Calculations on RbLaTa2O7 (rubidium lanthanum tantalate) [P312] (spin-restricted) with DFT-HSE06 yield a computed band-gap energy of 6.07 eV. Experimentally, RbLaTa2O7 (P4/mmm) has an optical gap of 3.88 eV (roughly, at an unstated temperature, from a Tauc plot, on a powder).
Calculations on Fe2VO5 [C2/c] with r2SCAN+U yield a computed band-gap energy of 1.04 eV.
With DFT-PBE, we obtain for MnNaF4 [R-3] a computed band-gap energy of 1.89 eV.
Calculations on LaBiO2Te [Pnma] with DFT-HSE06 yield a computed band-gap energy of 1.79 eV.
With DFT-r2SCAN, we obtain for K2Se2S [Cmc21] (no spin) a computed band-gap energy of 1.14 eV.
Calculations on Fe4Co5S8 [F-43m] with DFT-PBE yield a computed band-gap energy of 0.00 eV.
With DFT-HSE06, we obtain for LiRbI2 [I-42d] a computed band-gap energy of 4.37 eV.
Calculations on HgPd2Co [I4/mmm] with DFT-PBEsol yield a computed band-gap energy of 0.00 eV.
Calculations on L21 InAu2Ce with DFT-r2SCAN yield a computed band-gap energy of 0.00 eV.
Calculations on LuNaO2 [Fd-3m] with DFT-HSE06 yield a computed band-gap energy of 5.72 eV.
With DFT-HSE06, we obtain for Mg3B2N4 [Ibam] a computed band-gap energy of 3.81 eV.
With DFT-HSE06, we obtain for LiSnCl3 (lithium trichlorostannate) [P6_3] a computed band-gap energy of 4.41 eV.
With DFT-r2SCAN, we obtain for RaBa3Ta2O9 [P-3m1] a computed band-gap energy of 3.67 eV.
Calculations on SnAuNd [P6_3mc] with DFT-PBE (remark: 4f levels left out) yield a computed band-gap energy of 0.00 eV.
Calculations on SrPdIn4 [Cmcm] with DFT-r2SCAN yield a computed band-gap energy of 0.00 eV.
Calculations on CsMgCl3 (caesium magnesium chloride) [P6_3/mmc] with DFT-HSE06 yield a computed band-gap energy of 6.80 eV. In the lab, it shows a band gap of 8.5 eV.